Relaxed structures from a DFT study of As on In's site in InP (F-43m)

They can include metastable forms, forms that only their symmetry keeps from distorting, and reference structures, such as a clean host or a free molecule. Many lattices were held, and may come from another functional.

A supercell with the defect (1 As, 31 In and 32 P atoms, charge +1, net moment 1 μB), relaxed in r2SCAN:
64
Lattice="0 11.8937 0 -11.8937 0 0 0 0 11.8937" pbc="T T T"
In -5.947 -0.001 0
As 0 0 0
In -2.969 2.968 0.03
In -5.947 5.946 0.001
In 0 5.947 0
In -8.925 8.925 0.03
P -10.464 1.429 1.43
P -1.43 10.464 1.43
P -4.468 1.487 1.487
P -7.447 4.446 1.483
P -1.487 4.468 1.487
P -10.407 7.425 1.487
P -4.447 7.446 1.482
P -7.425 10.406 1.487
In -2.969 0.029 2.969
In -5.952 2.976 2.978
In -0.03 2.968 2.969
In -8.916 5.941 2.978
In -2.977 5.952 2.978
In -11.864 8.925 2.969
In -5.941 8.915 2.978
In -8.925 11.863 2.969
P -7.446 1.481 4.447
P -10.411 4.446 4.447
P -1.482 7.446 4.447
P -4.447 10.41 4.447
P -1.487 1.486 4.469
P -4.461 4.46 4.461
P -7.433 7.432 4.461
P -10.407 10.406 4.469
In 0 -0.001 5.947
In -8.916 2.977 5.941
In -5.947 5.946 5.947
In 0 5.946 5.947
In -2.977 8.915 5.942
In -5.947 11.892 5.947
In -2.978 2.977 5.953
In -8.916 8.915 5.953
P -10.407 1.486 7.425
P -4.447 1.482 7.447
P -1.483 4.446 7.447
P -7.433 4.46 7.434
P -10.412 7.446 7.447
P -4.461 7.432 7.433
P -7.447 10.41 7.447
P -1.487 10.406 7.425
In -8.925 0.029 8.926
In -11.864 2.968 8.925
In -5.941 2.977 8.916
In -2.977 5.941 8.917
In -8.916 5.952 8.917
In -5.952 8.915 8.917
In -0.03 8.925 8.925
In -2.969 11.864 8.925
P -7.425 1.486 10.407
P -4.447 4.446 10.411
P -10.407 4.468 10.407
P -7.447 7.446 10.412
P -1.487 7.425 10.407
P -4.469 10.406 10.407
P -1.43 1.429 10.464
P -10.464 10.464 10.464
In -8.925 2.968 11.864
In -2.968 8.925 11.864

A supercell with the defect (1 As, 107 In and 108 P atoms, charge +1, net moment 1 μB), relaxed in r2SCAN:
216
Lattice="0 17.8406 0 -17.8406 0 0 0 0 17.8406" pbc="T T T"
In -11.878 0 0
In -5.964 0 0
As 0.001 0.001 -0.001
In -8.921 2.977 0
In -2.972 2.971 0.033
In -11.904 5.936 0
In -5.939 5.939 -0.001
In 0 5.962 0
In -14.864 8.92 0
In -8.92 8.921 -0.002
In -2.977 8.92 0
In -11.902 11.902 -0.001
In -5.936 11.905 -0.001
In 0 11.877 0
In -14.869 14.868 0.033
In -8.921 14.864 0
P -16.413 1.428 1.442
P -1.42 16.421 1.42
P -10.404 1.488 1.488
P -4.474 1.487 1.486
P -13.402 4.439 1.485
P -7.434 4.462 1.485
P -1.487 4.473 1.487
P -16.352 7.437 1.488
P -10.412 7.429 1.482
P -4.462 7.434 1.486
P -13.378 10.406 1.485
P -7.427 10.414 1.482
P -1.488 10.403 1.488
P -16.353 13.366 1.486
P -10.407 13.379 1.486
P -4.437 13.404 1.483
P -13.368 16.354 1.487
P -7.437 16.353 1.488
In -8.921 0 2.977
In -2.965 0.037 2.965
In -11.894 2.971 2.971
In -5.958 2.982 2.982
In -0.033 2.971 2.972
In -14.869 5.947 2.971
In -8.922 5.95 2.973
In -2.981 5.956 2.981
In -11.891 8.918 2.973
In -5.948 8.924 2.972
In 0 8.92 2.977
In -14.859 11.883 2.982
In -8.917 11.893 2.972
In -2.97 11.896 2.97
In -17.803 14.875 2.965
In -11.885 14.859 2.981
In -5.945 14.871 2.97
In -14.869 17.808 2.972
P -13.398 1.486 4.442
P -16.355 4.442 4.442
P -1.483 13.404 4.437
P -4.437 16.358 4.437
P -7.435 1.486 4.462
P -1.486 1.487 4.474
P -10.41 4.459 4.457
P -4.462 4.462 4.462
P -13.382 7.431 4.457
P -7.434 7.436 4.458
P -1.486 7.434 4.462
P -16.355 10.406 4.462
P -10.405 10.407 4.458
P -4.457 10.411 4.457
P -13.379 13.378 4.462
P -7.429 13.384 4.456
P -16.353 16.354 4.474
P -10.407 16.355 4.461
In -11.902 0.001 5.939
In -5.936 0.001 5.936
In -14.87 2.971 5.947
In -8.923 2.974 5.95
In -11.894 5.946 5.947
In 0.001 5.939 5.939
In -5.95 5.951 5.95
In -14.866 8.918 5.949
In -8.919 8.921 5.947
In -2.972 8.924 5.948
In -11.889 11.891 5.95
In -5.945 11.896 5.945
In 0.001 11.905 5.936
In -8.917 14.868 5.948
In -2.97 14.871 5.944
In 0 0 5.964
In -2.982 2.982 5.958
In -14.859 14.859 5.958
P -16.352 1.488 7.438
P -10.412 1.485 7.429
P -4.462 1.486 7.435
P -13.383 4.458 7.432
P -7.434 4.46 7.434
P -1.485 4.462 7.434
P -16.356 7.428 7.429
P -10.407 7.433 7.432
P -4.458 7.436 7.434
P -13.38 10.406 7.434
P -7.432 10.409 7.432
P -1.482 10.414 7.427
P -16.355 13.379 7.435
P -10.405 13.382 7.433
P -4.456 13.384 7.429
P -13.379 16.355 7.434
P -7.427 16.359 7.427
P -1.488 16.353 7.437
In -14.864 0 8.921
In -8.92 0.002 8.92
In -2.977 0 8.921
In -11.893 2.973 8.92
In -5.949 2.974 8.923
In 0 2.977 8.921
In -14.867 5.948 8.92
In -8.92 5.949 8.92
In -2.973 5.95 8.922
In -11.892 8.92 8.92
In -5.947 8.921 8.919
In 0.002 8.921 8.92
In -14.866 11.891 8.923
In -8.919 11.893 8.919
In -2.972 11.893 8.917
In -11.891 14.868 8.922
In -5.948 14.868 8.917
In 0 14.864 8.921
P -13.38 1.486 10.408
P -7.429 1.485 10.412
P -1.488 1.488 10.404
P -16.355 4.46 10.408
P -10.406 4.46 10.406
P -4.457 4.459 10.41
P -13.381 7.434 10.406
P -7.432 7.434 10.407
P -1.482 7.429 10.412
P -16.356 10.411 10.412
P -10.407 10.409 10.407
P -4.458 10.407 10.405
P -13.382 13.383 10.41
P -7.433 13.382 10.405
P -1.486 13.379 10.407
P -16.352 16.353 10.404
P -10.412 16.358 10.412
P -4.462 16.355 10.407
In -11.904 0 11.904
In -5.939 0.001 11.902
In 0 0 11.878
In -14.862 2.979 11.888
In -8.92 2.973 11.893
In -2.971 2.971 11.894
In -11.891 5.95 11.891
In -5.947 5.946 11.894
In 0 5.936 11.904
In -14.867 8.921 11.893
In -8.92 8.92 11.892
In -2.973 8.918 11.891
In -11.894 11.894 11.894
In -5.95 11.891 11.889
In 0.001 11.902 11.902
In -14.869 14.869 11.894
In -8.922 14.868 11.891
In -2.981 14.859 11.885
P -16.356 1.484 13.373
P -10.408 1.486 13.38
P -4.442 1.486 13.399
P -1.485 4.439 13.402
P -13.379 4.461 13.379
P -7.432 4.458 13.383
P -16.355 7.432 13.38
P -10.406 7.434 13.381
P -4.457 7.431 13.382
P -13.383 10.409 13.383
P -7.434 10.406 13.38
P -1.485 10.406 13.378
P -16.355 13.398 13.399
P -10.41 13.383 13.382
P -4.462 13.378 13.379
P -13.402 16.356 13.402
P -7.434 16.355 13.378
P -1.487 16.354 13.368
In -14.877 0.027 14.877
In -8.921 0 14.864
In -17.814 2.964 14.877
In -11.888 2.979 14.862
In -5.947 2.971 14.87
In -8.92 5.948 14.867
In -2.971 5.947 14.869
In -14.861 5.952 14.861
In -11.893 8.921 14.867
In -5.949 8.918 14.866
In 0 8.92 14.864
In -14.87 11.894 14.87
In -8.923 11.891 14.866
In -2.982 11.883 14.859
In -11.894 14.869 14.869
In -5.958 14.859 14.859
In -0.033 14.868 14.869
In -2.972 17.808 14.869
P -1.442 1.428 16.413
P -13.373 1.484 16.356
P -7.438 1.488 16.352
P -4.442 4.442 16.355
P -16.356 4.468 16.356
P -10.409 4.46 16.355
P -13.38 7.432 16.355
P -7.429 7.428 16.356
P -1.488 7.437 16.352
P -16.352 10.403 16.352
P -10.412 10.411 16.356
P -4.462 10.406 16.355
P -13.399 13.398 16.355
P -7.435 13.379 16.355
P -1.486 13.366 16.353
P -16.413 16.399 16.413
P -10.404 16.353 16.352
P -4.474 16.354 16.353
In -14.877 2.964 17.814
In -2.965 14.875 17.803

A supercell with the defect (1 As, 31 In and 32 P atoms, charge +1, net moment 1 μB), relaxed in HSE06 with r2SCAN's correction to the forces for the k-mesh:
64
Lattice="0 11.8446 0 -11.8446 0 0 0 0 11.8446" pbc="T T T"
In -5.923 -0.001 0.001
As 0 0.002 -0.001
In -2.96 2.958 0.03
In -5.922 5.922 0.001
In -0.001 5.922 0.001
In -8.887 8.885 0.03
P -10.42 1.425 1.426
P -1.419 10.426 1.419
P -4.45 1.482 1.48
P -7.414 4.43 1.476
P -1.48 4.451 1.48
P -10.363 7.395 1.48
P -4.426 7.418 1.475
P -7.394 10.365 1.48
In -2.957 0.03 2.957
In -5.929 2.965 2.966
In -0.03 2.957 2.96
In -8.88 5.916 2.967
In -2.966 5.927 2.966
In -11.815 8.888 2.957
In -5.917 8.879 2.966
In -8.887 11.814 2.959
P -7.414 1.478 4.429
P -1.48 1.482 4.45
P -10.367 4.43 4.429
P -4.441 4.443 4.441
P -7.401 7.404 4.441
P -1.475 7.418 4.426
P -10.363 10.365 4.45
P -4.427 10.37 4.427
In -0.001 -0.001 5.923
In -8.881 2.963 5.919
In -2.966 2.965 5.929
In -5.923 5.921 5.923
In -0.001 5.922 5.922
In -8.88 8.879 5.929
In -2.965 8.879 5.917
In -5.923 11.843 5.923
P -10.364 1.481 7.395
P -4.429 1.478 7.414
P -7.402 4.443 7.402
P -1.476 4.43 7.414
P -10.367 7.416 7.414
P -4.441 7.404 7.401
P -7.415 10.37 7.415
P -1.48 10.365 7.394
In -8.889 0.028 8.89
In -11.818 2.957 8.889
In -5.919 2.964 8.881
In -8.881 5.926 8.881
In -2.966 5.916 8.88
In -5.929 8.878 8.88
In -0.031 8.885 8.887
In -2.96 11.814 8.887
P -1.426 1.425 10.42
P -7.395 1.482 10.364
P -10.364 4.45 10.363
P -4.429 4.43 10.367
P -7.414 7.416 10.367
P -1.48 7.395 10.363
P -10.421 10.419 10.421
P -4.45 10.365 10.362
In -8.889 2.957 11.818
In -2.957 8.888 11.814

A supercell with the defect (1 As, 31 In and 32 P atoms, charge +1, net moment 1 μB), relaxed in PBEsol with r2SCAN's correction to the forces for the k-mesh:
64
Lattice="0 11.8636 0 -11.8636 0 0 0 0 11.8636" pbc="T T T"
In -5.932 0 0
As 0 0.001 0
In -2.961 2.959 0.03
In -5.932 5.932 -0.001
In 0 5.932 0
In -8.905 8.904 0.03
P -10.442 1.422 1.424
P -1.421 10.443 1.421
P -4.457 1.485 1.482
P -7.427 4.437 1.477
P -1.481 4.459 1.481
P -10.378 7.406 1.483
P -4.433 7.43 1.477
P -7.404 10.382 1.481
In -2.96 0.029 2.96
In -5.939 2.969 2.972
In -0.029 2.959 2.961
In -8.894 5.925 2.972
In -2.97 5.937 2.97
In -11.835 8.904 2.96
In -5.927 8.893 2.97
In -8.904 11.834 2.961
P -7.428 1.48 4.435
P -10.384 4.435 4.435
P -4.448 4.451 4.448
P -7.413 7.416 4.448
P -1.477 7.43 4.434
P -4.434 10.386 4.434
P -1.482 1.485 4.457
P -10.379 10.381 4.457
In -5.932 0 5.932
In 0 0 5.932
In -8.895 2.969 5.929
In -2.972 2.97 5.939
In -5.932 5.931 5.932
In 0.001 5.932 5.932
In -8.894 8.892 5.939
In -2.97 8.893 5.927
P -10.38 1.484 7.406
P -4.435 1.48 7.428
P -1.477 4.437 7.426
P -7.413 4.451 7.413
P -10.384 7.429 7.428
P -4.448 7.416 7.413
P -7.427 10.387 7.427
P -1.481 10.382 7.404
In -8.906 0.026 8.906
In -11.839 2.958 8.906
In -5.929 2.969 8.895
In -8.895 5.935 8.895
In -2.972 5.925 8.894
In -5.94 8.892 8.894
In -0.03 8.903 8.905
In -2.961 11.834 8.905
P -1.424 1.422 10.442
P -7.406 1.484 10.38
P -4.435 4.436 10.384
P -10.38 4.457 10.38
P -7.429 7.429 10.384
P -1.483 7.407 10.379
P -10.442 10.441 10.442
P -4.458 10.381 10.378
In -8.906 2.958 11.838
In -2.96 8.905 11.834
